Simulation summary

At the DFT-PBEsol level, TlSe-type thallium indium diselenide shows a calculated energy gap of 0.39 eV. Experiment gives it a band gap of 1.18 eV (300 K, optical absorption edge). According to r²SCAN+U, monoclinic calcium cobalt oxide CaCo2O4 (space group P2/m) (without spin polarization) has a calculated energy gap of 2.50 eV. At the DFT-HSE06 level, tetragonal potassium lithium selenide KLiSe (space group P4/nmm) shows a calculated energy gap of 3.52 eV. At the DFT-r2SCAN level, tetragonal AuIn2 intermetallic (space group I4/mcm) shows a calculated energy gap of 0.00 eV. When AuIn2 (Fm-3m) is measured, the band gap is 0 eV (a metal, no gap). According to DFT-PBE, tetragonal scandium tantalum cobalt antimonide ScTaCo2Sb2 (space group I-42d) has a calculated energy gap of 1.06 eV. According to r²SCANh, cubic Na4 Se4 Si1 (space group P-43n) has a calculated energy gap of 3.69 eV. At the DFT-r2SCAN level, hexagonal calcium palladium copper arsenide Ca2PdCuAs2 (space group P-6m2) shows a calculated energy gap of 0.00 eV. According to DFT-HSE06, CdI2-type iron(II) bromide (space group P-3m1) has a calculated energy gap of 3.53 eV. At the DFT-HSE06 level, monoclinic cesium gold zinc arsenide Cs2Au2ZnAs2 (space group C2/m) shows a calculated energy gap of 2.17 eV. At the DFT-r2SCAN level, tetragonal lithium calcium rhodium germanide Li2CaRh4Ge2 (space group I4/mmm) shows a calculated energy gap of 0.00 eV. At the DD-r²SCANH with spin-orbit coupling level, tetragonal rubidium sodium telluride RbNaTe (space group P4/nmm) shows a calculated energy gap of 3.57 eV. At the DD-r²SCANH level, orthorhombic lithium metasilicate (Li2SiO3) (space group Cmc21) shows a calculated energy gap of 9.62 eV. At the DFT-PBE level, MnSc2S4 (space group Fd-3m) shows a calculated energy gap of 1.10 eV. According to r²SCAN+rVV10, monoclinic Br1 Cl1 In1 Tl1 (space group P21/m) has a calculated energy gap of 1.86 eV. According to DFT-HSE06, rhombohedral lutetium scandium arsenide LuScAs2 (space group R-3m) has a calculated energy gap of 0.00 eV. According to DFT-HSE06, Cu5Fe3Cr2S10 (space group P1) has a calculated energy gap of 1.54 eV. According to DFT-HSE06, rhombohedral lithium scandium telluride LiScTe2 (space group R-3m) has a calculated energy gap of 1.20 eV. According to DFT-r2SCAN, triclinic lithium lanthanum tungsten oxide Li3La3W2O12 (space group P1) has a calculated energy gap of 3.62 eV. According to DD-r²SCANH with spin-orbit coupling, trigonal potassium copper selenide KCu3Se2 (space group P-3m1) has a calculated energy gap of 2.43 eV. According to r²SCAN+rVV10, hexagonal potassium silver barium sulfide KAg3BaS3 (space group P-6c2) has a calculated energy gap of 2.14 eV. According to r²SCANh, trigonal lithium beryllium aluminum fluoride LiBeAlF6 (space group P312) has a calculated energy gap of 10.57 eV. According to DFT-r2SCAN, monoclinic sodium aluminum titanium oxide NaAlTiO4 (space group P21/m) (without spin polarization) has a calculated energy gap of 3.38 eV. At the DFT-HSE06 level, NaLiF2 (space group I41/amd) shows a calculated energy gap of 9.59 eV. According to DFT-r2SCAN, monoclinic Cl4 O25 W9 (space group Pc) has a calculated energy gap of 2.17 eV.